First-principles data

Formula & Symmetry & expt. & Method & Result \\
\hline
AuGaTe2 & I-42d & - & LDA & volume 29.2 Å³/atom \\
fcc cobalt & - & a = 3.544 Å (291 K, diffraction), density = 8.8 g/cm³ (fcc, 298 K) & PBEsol & lattice constant a 3.461 Å; density 9.445 g/cm³; mean distance to the nearest neighbour 2.447 Å; shortest distance between two atoms 2.447 Å \\